w-BN [P6$_{3}$mc], under uniaxial strain of +1% in the [11$\bar{2}$0] direction by non-SCC DFTB (tight binding) -> volume 6.4 Å³/atom; vs expt.: unstrained BN (F-43m): volume = 5.91 Å³/atom (diffraction)